1. I₃N₃U₂ (Pm): LDA+U largest single-site spin moment (m_max) 0.884 μB
2. MnNaO₂ (P2/c), +1.5% axial strain in the [001] direction: HLE17 largest single-site spin moment (m_max) 3.804 μB [expt.: unstrained MnNaO2 (C2/m): ordered moment 2.92 μB (for Mn, neutron powder diffraction)]
3. BaCoEr₂O₅ (Immm): hybrid DFT (HSE06) largest single-site spin moment (m_max) 2.973 μB
4. Ba₂CuO₇Si₂ (P4̄2₁m), under 6 GPa: AK13 largest single-site spin moment (m_max) 0.685 μB
5. Mg₂Mn₂S₃Se (C2/m): revPBE0 largest single-site spin moment (m_max) 4.443 μB
6. Cd₂Mn₂SSe₃ (P1), +2.4% axial strain in the [001] direction: DFT (PBEsol) largest single-site spin moment (m_max) 4.138 μB, strain energy 1.832 meV per atom, stress along the uniaxial loading direction (positive for tension) 1.022 GPa
7. FePd₃ (Pmmn), ↑↓↑↓ spin order: DFT (r2SCAN) largest single-site spin moment (m_max) 3.545 μB, energy relative to the FM-initialized state 182.1 meV per Fe atom [expt.: FePd3 (Cu3Au type, Pm-3m): ordered moment 2.7 μB (for Fe)]
8. BaCrLi₂O₄ (I4̄2m), fixed Li₂SrCrO₄ cell: AM05+U largest single-site spin moment (m_max) 1.972 μB
9. C₂N₂NiSSe (Cm), magnetic configuration: parallel: mTASK largest single-site spin moment (m_max) 1.532 μB
10. CuSiF6 (P-1), on the lattice of CuGeF6: PBE0-1/3 largest single-site spin moment (m_max) 0.895 μB
11. PbNiC2O6 (R-3m), at 2.5 GPa: M05-2X largest single-site spin moment (m_max) 1.815 μB
12. IrMoO₆Ru (P3̄m1): DFT (PBEsol) (remark: doubtful: differences from other cells or methods may come from unequal k-meshes, smearings or other settings) largest single-site spin moment (m_max) 1.139 μB
13. SrCo3V4O12 (Im-3), on the lattice of CaCo3V4O12: hybrid DFT (HSE06) (remark: doubtful: the run may have ended in a false, metastable or unconverged electronic or spin state) largest single-site spin moment (m_max) 1.006 μB
14. LaIrSbO6 (P312): hybrid DFT (HSE06) largest single-site spin moment (m_max) 0.758 μB
15. TiTaV2O6 (R3): DFT (r2SCAN) largest single-site spin moment (m_max) 2.406 μB
16. Se₈Sn₂TaV (P1̄): HISS largest single-site spin moment (m_max) 1.942 μB
17. ErSBr (Pmmn): TASK largest single-site spin moment (m_max) 2.825 μB
18. F₆FeGaRb (P312), [0001], [11̄00] shear strain component = +2.4%: rSCAN largest single-site spin moment (m_max) 3.617 μB
19. MnPdTe (R3m): PBEsol+SOC largest single-site spin moment (m_max) 4.076 μB, maximum absolute m_orb over all atomic sites 0.021 μB
20. NiO₃Se (Pnma), -4.5% biaxial (001) strain at constant perpendicular cell length: r²SCAN+rVV10 (remark: not the ground state) largest single-site spin moment (m_max) 1.688 μB [expt.: unstrained NiO3Se (perovskite, Pnma): ordered moment 2.11 μB (for Ni, 2.3 K, neutron powder diffraction)]
21. C₄H₈CuN₂O₄ (P2₁/c): vdW-DF-cx largest single-site spin moment (m_max) 0.571 μB
22. CrInPt₂ (P4/mmm): MS2 largest single-site spin moment (m_max) 3.581 μB
23. CsO₂Tm (R3̄m), fixed RbTmO₂ cell: HSEsol largest single-site spin moment (m_max) 1.939 μB
24. NiO (R3̄m), under uniaxial strain of +1.5% in the [11̄00] direction, other dimensions fixed: TM largest single-site spin moment (m_max) 1.468 μB [expt.: unstrained NiO (rhombohedral, R-3m): ordered moment 2 μB (for Ni, neutron diffraction)]